Simulation summary

According to DFT (PBE), Ge1 Si1 (space group P-6m2) has a cell volume per atom of 22.1 Å³ per atom. According to DFT (PBE), IrPd3 (space group Pm-3m) has a cell volume per atom of 15.0 Å³ per atom. According to DFT-LDA, zinc telluride (under biaxial strain of +0.5% in the (001) plane) has a cell volume per atom of 27.2 Å³ per atom. In the lab, unstrained ZnTe (F-43m) shows a volume of 28.22 Å³/atom (diffraction). According to DFT (PBEsol), the indium aluminum nitride InAlN2 (space group P3m1) has a cell volume per atom of 12.9 Å³ per atom. At the MACE-MPA-0 (machine-learned potential) level, gold(I) sulfide (space group Pn-3m) shows a cell volume per atom of 25.1 Å³ per atom. In the lab, it shows a volume of 21.09 Å³/atom (diffraction). According to DFT (PBEsol), Al1 B2 N2 P1 (space group P3m1) (under biaxial strain of -3% in the (0001) plane) has a cell volume per atom of 9.1 Å³ per atom. At the PET-MAD-S 1.6 (machine-learned potential) level, famatinite Cu3SbS4 (space group I-42m) shows a cell volume per atom of 19.4 Å³ per atom. As measured, it has a volume of 19.49 Å³/atom (diffraction). According to DFT (PBEsol), B2 N1 P1 (space group Pmc2_1) has a cell volume per atom of 8.6 Å³ per atom. At the DFT-LDA level, matlockite-type PbFI shows a cell volume per atom of 24.7 Å³ per atom. Measurements on it find a volume of 26.33 Å³/atom (293 K, diffraction). At the DFT (PBE) level, hcp Zn (space group P63/mmc) shows a cell volume per atom of 14.4 Å³ per atom. Measurements on it find a volume of 15.21 Å³/atom (diffraction). According to PET-MAD-S 1.6 (machine-learned potential), cubic boron arsenide (space group F-43m) (under uniaxial strain of +2.4% in the [111] direction) has a cell volume per atom of 14.0 Å³ per atom. As measured, unstrained BAs (F-43m) has a volume of 13.63 Å³/atom (diffraction). According to PET-OMAD-S (machine-learned potential), hexagonal lanthanum chloride has a cell volume per atom of 27.3 Å³ per atom. At the rSCAN level, NaCl-type barium sulfide (under 2 GPa) shows a cell volume per atom of 31.9 Å³ per atom. Experiment gives BaS (Fm-3m) at ambient pressure a volume of 32.58 Å³/atom (diffraction). At the PBEsol+SOC level, C1 Hf3 N2 (space group P-3m1) shows a cell volume per atom of 11.7 Å³ per atom. According to GFN1-xTB (tight binding), hcp titanium has a cell volume per atom of 18.3 Å³ per atom. As measured, it has a volume of 17.64 Å³/atom (diffraction). According to DFT (PBE), cubic perovskite KTO has a cell volume per atom of 13.1 Å³ per atom. In the lab, it shows a volume of 12.69 Å³/atom (298 K, diffraction). At the CHGNet 0.3.0+D3(BJ) (machine-learned potential) level, zinc-blende GaSb (space group F-43m) (at 1 GPa) shows a cell volume per atom of 27.5 Å³ per atom. According to GFN1-xTB (tight binding), gallium arsenide (under biaxial strain of +3% in the (111) plane) has a cell volume per atom of 25.1 Å³ per atom. In experiments on unstrained GaAs (F-43m), the volume is 22.59 Å³/atom (diffraction). At the DFT-LDA level, S1 Te1 Zn2 (space group R3m) (under uniaxial strain of -1% in the [0001] direction) shows a cell volume per atom of 23.1 Å³ per atom. At the DFT (PBEsol) level, the yttrium indium nitride YInN2 (space group R-3m) shows a cell volume per atom of 13.4 Å³ per atom. According to PET-OMat-S (machine-learned potential), the scandium indium nitride Sc2InN3 (space group I4/mmm) (under biaxial strain of +0.75% in the (001) plane) has a cell volume per atom of 12.2 Å³ per atom. According to DFT (PBEsol), AlB2-type scandium diboride (space group P6/mmm) has a cell volume per atom of 9.8 Å³ per atom. Measurements on it find a volume of 10.08 Å³/atom (diffraction). At the DFT (PBEsol) level, beta-CoGa shows a cell volume per atom of 11.4 Å³ per atom. When CoGa (Pm-3m) is measured, the volume is 11.98 Å³/atom (diffraction). At the DFT (PBEsol) level, tetragonal silver thiogallate shows a cell volume per atom of 20.9 Å³ per atom. Experimentally, AgGaS2 (I-42d) has a volume of 21.30 Å³/atom (diffraction). According to r2SCAN meta-GGA, the tungsten ruthenium silicide WRuSi (space group F-43m) has a cell volume per atom of 16.2 Å³ per atom. At the PET-OMAD-S (machine-learned potential) level, zinc blende ZnS (space group F-43m) (under 2.5 GPa) shows a cell volume per atom of 18.6 Å³ per atom. Measurements on ZnS (F-43m) at ambient pressure find a volume of 19.78 Å³/atom (diffraction). At the PET-OMAD-S (machine-learned potential) level, L12 ZrIr3 (space group Pm-3m) (+1.5% biaxial strain in the (001) plane) shows a cell volume per atom of 15.4 Å³ per atom. In the lab, unstrained ZrIr3 (Pm-3m) shows a volume of 15.33 Å³/atom (diffraction). According to DFT (PBE), AlB2-type magnesium diboride (space group P6/mmm) has a cell volume per atom of 9.6 Å³ per atom. As measured, MgB2 (P6/mmm) has a volume of 9.68 Å³/atom (diffraction). At the SCAN level, the cobalt hafnium silicide Co2HfSi2 (space group I4/mmm) shows a cell volume per atom of 12.9 Å³ per atom. According to PET-OMAD-S (machine-learned potential), Al1 B1 N2 (space group P-4m2) (under biaxial strain of -2% in the (110) plane) has a cell volume per atom of 7.9 Å³ per atom. According to DFT (PBEsol), L11 PtCu (space group R-3m) (+2% biaxial strain in the (0001) plane) has a cell volume per atom of 13.7 Å³ per atom. According to BKS (force field), β-cristobalite silica (space group I-42d) (under biaxial strain of +3% in the (001) plane) (remark: doubtful: it relaxed to a cell whose proportions differ from the given one's by over 8%) has a cell volume per atom of 17.1 Å³ per atom. Experiment gives unstrained SiO2 (P3221) a volume of 12.54 Å³/atom (diffraction).